1. AgTe5 (space group Cmcm): optB86b-vdW interlayer slip barrier per unit area 8.21 meV Å⁻²
2. Rh4GaSi3 (space group Pm): r2SCAN mean formation energy of a set of vacancies 1.71 eV
3. Ga1 Sb3 Sn1 Zn1 (space group Imm2): r2SCAN magnetization M 0.0 μ_B/atom
4. Au6 Se5 Tl4 (space group P$\bar{6}$2c): r2SCAN calculated density 9.47 g/cm^3, energy above the lowest-energy combination of other phases 45 meV/atom, E$_{coh}$ per atom 3.03 eV per atom
5. Li1 Mo1 O6 V1 (space group P2$_{1}$/m): HSE06 calculated bandgap energy 4.2 eV
6. orthorhombic AgInS$_{2}$: HSE06 with spin-orbit coupling calculated bandgap energy 1.6 eV [expt.: band gap = 1.94 eV (powder, diffuse reflectance)]
7. La16CoNi11Rh4 (space group Fmm2), no spin: r2SCAN volume 23 Å³ per atom
8. Be8 Cd15 O24 Ta1 (space group P1): r2SCAN calculated bandgap energy 0.0 eV